DFT results

With vdW-DF2, we obtain for PtIr (space group Pm$\bar{3}$m, No. 221) (remark: without LO-TO splitting) a highest-frequency Γ mode without LO–TO splitting of 111 cm-1. Calculations on ZrLi$_{2}$K$_{2}$Se$_{4}$ (space group C2/m, No. 12) with PBEsol (remark: without LO-TO splitting) yield a highest-frequency Γ mode without LO–TO splitting of 421 cm-1. With PET-OMat-S (machine-learned potential), we obtain for Pb$_{7}$Si (space group R3m, No. 160) (remark: without LO-TO splitting) a highest-frequency Γ mode without LO–TO splitting of 246 cm-1. In the lab, Si0.75Ge0.25 (diamond-type random alloy, Fd-3m) shows a highest zone-centre phonon of 502 cm⁻¹ (film, 300 K, Raman scattering). Calculations on GeSi$_{3}$ (space group Cm, No. 8) with PET-MAD-S 1.6 (machine-learned potential) (remark: without LO-TO splitting) yield a highest-frequency Γ mode without LO–TO splitting of 495 cm-1. With PBEsol, we obtain for ZrMg2Ga (space group I4/mmm) (on the lattice of ZrIn2Ga) (remark: without LO-TO splitting) a highest-frequency Γ mode without LO–TO splitting of 297 cm-1. Calculations on InGaSSe2 (space group Cc) (-0.5% biaxial strain in the (010) plane) with PBEsol (remark: without LO-TO splitting) yield a highest-frequency Γ mode without LO–TO splitting of 370 cm-1. With r2SCAN, we obtain for TiW$_{2}$Si$_{2}$C$_{5}$ (space group R3m, No. 160) (+2% uniaxial strain along [0001]) (remark: without LO-TO splitting) a highest-frequency Γ mode without LO–TO splitting of 765 cm-1. With PBEsol, we obtain for MoSi2-type AlAu$_{2}$ (space group I4/mmm, No. 139) (+3% biaxial strain in the (110) plane, other dimensions held) (remark: without LO-TO splitting) a highest-frequency Γ mode without LO–TO splitting of 191 cm-1. With r2SCAN, we obtain for bismuth oxyselenide (Bi$_{2}$O$_{2}$Se) (space group I4/mmm, No. 139) (remark: without LO-TO splitting) a highest-frequency Γ mode without LO–TO splitting of 435 cm-1. With PBEsol, we obtain for Al$_{7}$PSb$_{6}$ (space group I$\bar{4}$m2, No. 119) (remark: without LO-TO splitting) a highest-frequency Γ mode without LO–TO splitting of 371 cm-1. Experimentally, SiO2 (rutile (stishovite), P42/mnm) has a highest zone-centre phonon of 967 cm⁻¹ (Raman scattering). Calculations on orthorhombic tridymite (silica) (space group C222$_{1}$, No. 20) with PBEsol (remark: without LO-TO splitting) yield a highest-frequency Γ mode without LO–TO splitting of 1234 cm-1. When unstrained CdGa2Se4 (I-4) is measured, the highest zone-centre phonon is 257 cm⁻¹ (single crystal, room-temperature Raman). Calculations on CdGa2Se4 (space group P-42m) (on the lattice of ZnGa2Se4) with HSE06 (remark: without LO-TO splitting) yield a highest-frequency Γ mode without LO–TO splitting of 279 cm-1.